At the GGA-PBEsol level, W2CGe (R-3m) shows a formation energy of 0.12 eV/atom. At the GGA-PBE level, Cu2BaO2 (I41/amd) (-3% biaxial strain in the (100) plane) shows a hole mass (harmonic mean over directions) of 0.847 m_e and an energy relative to the unstrained cell of 15.35 meV/atom. At the HSE06@PBE level, BiNaS2 (R-3m) (-1.5% biaxial strain in the (0001) plane) shows a computed smallest direct gap of 2.321 eV. In the lab, BiNaS2 (alloy, Fm-3m) shows a band gap of 1.4 eV (nanostructure, optical absorption). According to rev-vdW-DF2, 3R-MoSSe (R3m) has a computed smallest direct gap of 1.668 eV. According to rev-vdW-DF2, α-BeCl2 (Ibam) has a formation energy of -1.60 eV/atom. Measurements on it find a formation enthalpy of -494 kJ/mol, or -1.71 eV/atom (SiS2 type). At the rigid-ion Morse (force field) level, benitoite (TiBaSi3O9) shows a volume of 13.8 Å³/atom. Measurements on TiBaSi3O9 (P-6c2) find a volume of 13.31 Å³/atom (diffraction). According to PBE+D3(BJ), ordered GaTe0.5Se0.5 (R3m) has a lowest optical phonon at the zone centre (negative if imaginary) of 49.30 cm⁻¹. According to DFT-LDA, SnPb4S4Te (R3m) (+3% uniaxial strain along [010]) has a volume of 25.8 Å³/atom. At the r2SCAN meta-GGA level, NbTi2HfSi4 (Pmmm) (-1.2% biaxial strain in the (001) plane) shows a volume of 15.4 Å³/atom. At the GGA-PBE level, Lu6AuCd (Pm-3) (at 4 GPa) shows a density of states within about 0.2 eV of the Fermi level of 1.128 states/eV per atom. According to GGA-PBE, TiTaAl6 (P4/mmm) (+1% biaxial strain in the (001) plane) has a volume of 16.2 Å³/atom. At the GGA-PBEsol level, Ga2InLuO6 (P-3m1) shows a volume of 11.6 Å³/atom. According to revPBE, Ni6Pd (Immm) (-0.8% biaxial strain in the (010) plane) has a density of states within about 0.2 eV of the Fermi level of 1.584 states/eV per atom, a spin polarisation near the Fermi level of -80.55 % and a largest spin moment on one atom of 0.691 μB. According to GGA-PBE, Ni3Sb (Pmmn) (+1% uniaxial strain along [001]) has a lattice constant a of 4.272 Å, a lattice constant b of 5.310 Å, a lattice constant c of 4.590 Å, a density of 9.499 g/cm³, a mean distance to the nearest neighbour of 2.602 Å and a shortest distance from Ni to its first shell of neighbours of 2.598 Å. In the lab, Ni3Sb (Pmmn) shows a = 4.301, b = 5.35, c = 4.526 Å (diffraction, on the paper's own axes). According to GGA-PBEsol, MoNi (P-6m2) has a volume of 13.0 Å³/atom. At the MACE-MPA-0 (machine-learned potential) level, ordered Sn0.375Si0.125Ge0.5 (P-43m) (+2.4% biaxial strain in the (001) plane) shows a volume of 27.4 Å³/atom. At the WC level, B32 CdLi shows a density of states within about 0.2 eV of the Fermi level of 0.324 states/eV per atom and a mean Fermi velocity of 10.41 10⁵ m/s. At the r2SCAN meta-GGA level, Pb2BiNbO6 (P4/mmm) (remark: doubtful: it includes the strain energy of another functional's geometry) shows a formation energy of -1.62 eV/atom. According to LDA (VWN), AlBN2 (P-6m2) (at 4 GPa) has a computed smallest direct gap of 2.009 eV. According to DFT-LDA, SnFeSr2O6 (P4/mmm) has a net magnetic moment of 0.35 μB/atom. According to GGA-PBE, YSnSbS4 (I-4m2) has a volume of 25.1 Å³/atom. At the GGA-PBEsol level, Al6GaSbAs6 (Cm) (remark: doubtful) shows a hole mass (harmonic mean over directions) of 0.360 m_e. At the r2SCAN meta-GGA level, VCsF5 (Pmc21) shows a largest spin moment on one atom of 0.960 μB. According to r2SCAN meta-GGA, Pb2CGe (P-4m2) has an elastic constant C13 of 47.34 GPa, an elastic constant C33 of 76.23 GPa, an elastic constant C44 of 30.69 GPa, a Poisson's ratio (Hill average) of 0.346, a longitudinal speed of sound in a polycrystal of 3.197 km/s and a transverse speed of sound in a polycrystal of 1.551 km/s. At the PBE+D3 level, Si2CGe (Pmn21) shows a density of states within about 0.2 eV of the Fermi level of 0.129 states/eV per atom. According to GGA-PBE, Ti4VC5 (R-3m) has a density of states within about 0.2 eV of the Fermi level of 0.251 states/eV per atom. At the GGA-PBE level, MnAu2 (I4/mmm) (-3% biaxial strain in the (001) plane) shows a net magnetic moment of 1.36 μB/atom. When unstrained MnAu2 (tetragonal, I4/mmm) is measured, the saturation moment per atom is 1.13 μB (in a saturating field, field-induced ferromagnetic state, fields up to 300 kOe, pulsed-field magnetization). According to r2SCAN meta-GGA, cubic Ag2O (+1.6% biaxial strain in the (001) plane) has a volume of 17.9 Å³/atom. As measured, unstrained Ag2O (Pn-3m) has a volume of 17.50 Å³/atom (diffraction). According to MACE-MPA-0 (machine-learned potential), Zr2CoAuSn2 (R3m) has a shear modulus (Hill average) of 55.20 GPa, a Young's modulus (Hill average) of 144.1 GPa, an elastic constant C11 of 194.7 GPa, an elastic constant C12 of 95.81 GPa, an elastic constant C13 of 81.61 GPa and an elastic constant C33 of 199.2 GPa. According to HSE03, Al3PAs2 (P3m1) (on the lattice of Ga3PAs2) has a computed band gap of 1.85 eV. According to GGA-PBEsol, GeSi2O6 (C222) (+3% uniaxial strain along [001]) has a volume of 14.7 Å³/atom. According to r2SCAN meta-GGA, Zn2Cd2S3Te (Pmmm) (on the lattice of Cd2Sn2S3Te) has a density of states within about 0.2 eV of the Fermi level of 0.141 states/eV per atom.